DFT results

| Crystal | Symmetry | Case | Functional | Volume [Å³ per atom] | experimental value |
|---|---|---|---|---|---|
| CdTl2Sb | P4/nmm | - | r²SCAN | 29 | - |
| hexagonal LaNiPH2 | P6_3/mmc | - | r²SCAN | 12 | - |
| ScZr2Sn | Cmcm | - | r²SCAN | 22 | - |
| trigonal BaCd3Te4 | P3_121 | - | r²SCAN+rVV10 | 36 | - |
| monoclinic NaLaPdO3 | C2/m | - | r²SCAN | 14 | - |
| monoclinic TlI3 | C2/m | - | r²SCAN+rVV10 | 42 | - |
| orthorhombic Mo11Rh | Immm | - | r²SCAN | 16 | - |
| orthorhombic PtGeS | Pmn2_1 | - | r²SCAN | 18 | - |
| tetragonal K7Se | P4/nmm | NM calculation | r²SCAN | 62 | - |
| orthorhombic BSeF | Amm2 | - | GGA-PBE | 27 | - |
| RhIrS3 | P2/c | - | r²SCAN | 16 | - |
| half-Heusler ScNiBi | - | - | r²SCAN+rVV10 | 20 | - |
| beta-Hg(IO3)2 | - | - | HSE06+D3 | 16 | volume = 15.72 Å³/atom (diffraction) |
| cubic Ca3Pb | Pm-3m | - | r²SCAN+rVV10 | 32 | - |
| cubic NaAg3S2 | Fd-3m | - | r²SCAN | 20 | volume = 19.66 Å³/atom (diffraction) |
| MgSnO3 | R3m | - | r²SCAN | 12 | - |